Simulation summary

At the PBEsol level, FeB-type HfSi (Pnma) shows a unit-cell parameter a of 6.826 Å, a cell length b of 3.759 Å, a c-axis length of 5.201 Å, a density of 10.28 g/cm3, an average nearest-neighbor distance ⟨dNN⟩ of 2.568 Å and a closest atom–atom distance of 2.450 Å. Experiment gives HfSi (Pnma) a = 6.889, b = 3.772, c = 5.223 Å (diffraction, on the paper's own axes) and a density of 10.27 g/cm³ (FeB type). According to revPBE, the (11-20) surface plane of Al₄P₂AsSb (R3m) (10.1 Å thick film) has an electron affinity χ of 4.27 eV. At the r2SCAN level, a W-for-Nb substitution in MgTaNbO₆ (P-42₁m) (on 1 of 4 sublattice sites) shows a M_tot per cell of 1 μ_B. According to Stillinger-Weber (force field), ordered CdSe₀.₂₅Te₀.₇₅ (Cm) has a cell volume per atom of 32.3 Å3/atom. At the PBEsol level, the (010) surface of In2AlP3 (Imm2) (18.2 Å film) shows an ionisation energy of 5.29 eV. At the PBEsol level, the (010) surface plane of Ga₂AlSbAs₂ (Imm2) (8.3 Å thick film) shows a surface formation energy of 0.63 J m⁻². According to PBEsol, a neutral Mg vacancy in Mg (Fm-3m) (36-atom cell) has a density of electronic states g(E) within roughly 0.4 eV on either side of the Fermi level of 0.467 states/eV per atom. At the r2SCAN+rVV10 level, a neutral interstitial H atom in ordered Sb₂Se₀.₅Te₂.₅ (P-1) (30-atom supercell, referenced to the pure elements) (remark: doubtful: it includes the strain energy of another functional's geometry) shows a ΔEf of 1.21 eV. According to SevenNet-0+D3(BJ) (machine-learned potential), a neutral O interstitial in Bi3SbSTe5 (P1) (30-atom cell, from the pure elements) has a ΔEf of -0.78 eV. At the r2SCAN level, a thin film exposing the (110) face of RuIrSi₂ (~15 Å thick, outermost Ru replaced by Co) shows a density of electronic states g(E) within roughly 0.2 eV on either side of the Fermi level of 0.452 states/eV per atom. At the PBE+D3(BJ) level, a 2D sheet of YSbI₆ (R3) (thickness 1 layer) shows a theoretical bandgap energy of 2.76 eV. According to PBEsol, a neutral As monovacancy in LiFeAs (P4/nmm) (simulation box of 24 atoms) (remark: doubtful) has an average outward displacement of the defect's nearest neighbors of -0.182 Å and a maximum host-atom displacement of 0.183 Å. According to PBE, the (11-20) surface plane of CaCd₂As₂ (P-3m1) (6.7 Å thick film) has an average nearest-neighbor distance ⟨dNN⟩ of 2.769 Å, a film thickness (nucleus to nucleus) of 4.861 Å and a closest atom–atom distance of 2.715 Å. According to PBEsol, a Ge-for-Al substitution in delafossite CuAlO₂ (R-3m) (+0.8% biaxial strain in the (0001) plane, 1/7 doping) has a substitution energy of 5.50 eV. According to PBEsol, HfSnWGeO8 (Imm2) has a mean separation ⟨d⟩ between tungsten and its 6 closest neighbors of 1.973 Å. According to HSE06@PBE, a neutral Se interstitial in Ga8Se7S (P3m1) (48-atom cell) has a theoretical largest Eg near the Fermi energy of 1.567 eV and a theoretical ε(lowest unoccupied) − ε(highest occupied) of 1.567 eV.